DFT results

Task: estimate the PBE result for CeHg2 (P6/mmm).
Answer: magnetization M 0.45 Bohr magnetons per atom

Q: What does r2SCAN give for BaZnO2 (P3121)?
A: The magnetization M is 0.00 Bohr magnetons per atom.

Q: What does r2SCAN+U give for BaSrMnWO6 (F-43m)?
A: The magnetization M is 0.00 Bohr magnetons per atom.

Task: estimate the PBE result for pyrite-type nickel diselenide (Pa-3, no. 205).
Answer: magnetization M 0.00 Bohr magnetons per atom

Task: estimate the r2SCAN+rVV10 result for K2AgTaS4 (Fddd).
Answer: magnetization M 0.00 Bohr magnetons per atom

Task: estimate the HSE06 result for lead(II) fluoride (P-3m1, no. 164).
Answer: magnetization M 0.00 Bohr magnetons per atom

Experimentally, GdRh3B2 (P6/mmm) has a saturation moment per atom of 1.283 μB.
Q: What does PBE give for GdRh3B2 (P6/mmm, no. 191)?
A: The magnetization M is 1.17 Bohr magnetons per atom.

Task: estimate the r2SCAN result for CoMnO2(OH)2 (Pm, no. 6).
Answer: magnetization M 0.00 Bohr magnetons per atom

Q: What does r2SCAN give for LiMn2Al (F-43m, no. 216)?
A: The magnetization M is 0.03 Bohr magnetons per atom.

Task: estimate the r2SCAN+U result for CsCrICl2 (P4_2/mcm, no. 132).
Answer: magnetization M 0.00 Bohr magnetons per atom

Task: estimate the r2SCAN result for LaIrIn (Pnma, no. 62).
Answer: magnetization M 0.00 Bohr magnetons per atom

Task: estimate the HSE06 result for Ca3MgSi2O8 (P21/c).
Answer: magnetization M 0.00 Bohr magnetons per atom